DFT results

Q: What does r2SCAN+rVV10 give for a (010) slab of monoclinic Y$_{3}$Sc$_{2}$AlN$_{6}$ (C2/m, No. 12) (14.7 Å film)?
A: The surface energy is 2.6 J/m2.

Q: What does LDA (VWN) give for CsCl-type RhIn (Pm-3m)?
A: The density of states within about 0.4 eV of the Fermi level is 0.517 states/eV per atom.

In experiments on undoped TeO3 (R-3c), the band gap is 3.1 eV (reanalysis of a published diffuse reflectance spectrum).
Task: estimate the MS0 result for Mn on the Te site in β-TeO$_{3}$ (6.25% Mn).
Answer: calculated widest gap near the Fermi level 1.272 eV and calculated gap between filled and empty levels 0.000 eV

Task: estimate the HSE06 hybrid DFT result for the (001) surface of BaLa2SnO6 (P21/c) (8.7 Å film).
Answer: mean distance to the nearest neighbour 2.164 Å, distance between the film's outermost nuclei 8.065 Å and shortest distance between two atoms 2.008 Å

Q: What does r2SCAN+D3(BJ) give for Hf3Zr2Se6Te4 (P3m1)?
A: The lattice constant a is 3.840 Å and the lattice constant c is 32.23 Å.

Q: What does LAK give for monoclinic YO$_{2}$ (C2/m, No. 12)?
A: The calculated band gap is 4.6 eV.

Task: estimate the PET-OMat-S (machine-learned potential) result for NbPt (Pmma).
Answer: volume 17 Å³/atom

Q: What does r2SCAN+D3(BJ) give for a neutral S vacancy (site 2 of 8) in VW2TaS8 (P3m1) (36-atom cell)?
A: The density of states within about 0.4 eV of the Fermi level is 0.262 states/eV per atom and the largest spin moment on one atom is 0.337 μB.

Task: estimate the HISS result for TiAl7 (P2/m).
Answer: density of states within about 0.4 eV of the Fermi level 0.354 states/eV per atom

Task: estimate the Stillinger-Weber (force field) result for Zn6S2Te3Se (P1).
Answer: volume 25 Å³/atom

Task: estimate the DFT (PBEsol) result for Rb2Cs2TeSSe4 (No. 8).
Answer: mean electron effective mass 0.47 m_e

Q: What does DFT (PBEsol) give for Bi on the Te site (4-fold site) in monoclinic Sc$_{4}$GeTe$_{4}$ (C2/m, No. 12) (1 in 24)?
A: The density of states within about 0.4 eV of the Fermi level is 0.242 states/eV per atom.

Task: estimate the r2SCAN meta-GGA result for a slab model of the (010) surface of ReFeP (about 8 Å thick, with Ru for the outermost Fe).
Answer: work function 4.9 eV

Task: estimate the r2SCAN+D3(BJ) result for a (010) slab of monoclinic Sc$_{6}$Sb$_{3}$AsSe$_{2}$ (C2/m, No. 12) (17.7 Å film).
Answer: density of states within about 0.2 eV of the Fermi level 0.402 states/eV per atom

Task: estimate the r2SCAN meta-GGA result for a neutral W vacancy (next to 5 V and 9 W) in V3W5 (P4/mmm) (32-atom cell, V-rich).
Answer: formation energy 4.1 eV

Task: estimate the MS2 result for Cd substituting for Al (site 1 of 3) in InAl3N4 (R3m) (1 in 12) (remark: doubtful: the moment doesn't fit the electron count, so bands are partly filled on this k-mesh).
Answer: net spin moment of the cell 0.848 μB and largest spin moment on one atom 0.178 μB